How well do first-principles methods describe NaCl-type ErBi?

Formation energy. Calculations give -1.072 eV/atom with r2SCAN+rVV10, -0.881 eV/atom with revTPSS and -1.03 eV/atom with the RPA on formation and cohesion (on r2SCAN's orbitals). Experiment gives -180 kJ/mol, or -0.9328 eV/atom (formation enthalpy, powder, 300 K, direct isoperibolic reaction calorimetry) and -180 kJ/mol, or -0.933 eV per atom (formation enthalpy, give or take 0.052, at 300 K, by direct isoperibolic calorimetry).

Volume. Calculations give 29.91 Å³/atom with revTPSS and 30.05 Å³/atom with r2SCAN+rVV10. Experiment gives 29.59 Å³/atom (diffraction).